CoSb2O3Br2 (P-1): calculated and measured properties

Néel temperature. Calculations give 5.6 K with r2SCAN+U+rVV10. Measurements give 9 K (roughly).